Computed values

[r²SCAN+rVV10] ThCoSi [P4/nmm], (001)-oriented surface: work function = 2.59 eV
[PBEsol] GdPt [Pnma], compare: elements: volume V from the PBE functional revised for solids (PBEsol) = 21.87 A^3/atom, energy of formation ΔE_f (GGA-PBEsol) = -1.181 eV per atom, maximum atomic moment m_max at the PBEsol level = 6.96 μ_B [measured: volume 22.25 Å³/atom (diffraction), formation enthalpy -218.6 kJ/mol (powder, direct synthesis calorimetry)]